Calculated properties

## Sc₃RuSi₃ (space group Pnma, #62)
r2SCAN+rVV10 results
average volume per atom: 17.0 Å³/atom

## NiInO₃ (space group Pnma, #62)
r2SCAN results
average volume per atom: 10.1 Å³/atom

## HfTi₂O (space group Cmmm, #65)
r2SCAN results
average volume per atom: 14.5 Å³/atom

## La₃MoO₆ (space group R3̄, #148)
r2SCAN+U results
average volume per atom: 16.5 Å³/atom

## Mg₈NiAl₁₅O₃₂ (space group R3̄m, #166)
r2SCAN results
average volume per atom: 9.5 Å³/atom

## La₄Zn₂O (space group I4/mmm, #139)
r2SCAN+rVV10 results
average volume per atom: 26.6 Å³/atom

## Sr₄Ti₃O₁₀ (space group I4/mmm, #139)
HSE06 results
average volume per atom: 12.5 Å³/atom

## AgCuInGaTe4 (space group I-4)
HSE06+D3 results
average volume per atom: 29.1 Å³/atom

## PbCN2 (space group Pnma)
r2SCAN+rVV10 results
average volume per atom: 15.6 Å³/atom
lab value: PbCN2 (Pna21): volume 15.75 Å³/atom (diffraction)

## Sc₃CuGa₂ (space group P3̄m1, #164)
r2SCAN results
average volume per atom: 18.2 Å³/atom

## Sr2HfS4 (space group Pbam)
r2SCAN+rVV10 results
average volume per atom: 24.6 Å³/atom

## PbTi₂O₆ (space group Pbcn, #60)
r2SCAN+rVV10 results
average volume per atom: 11.2 Å³/atom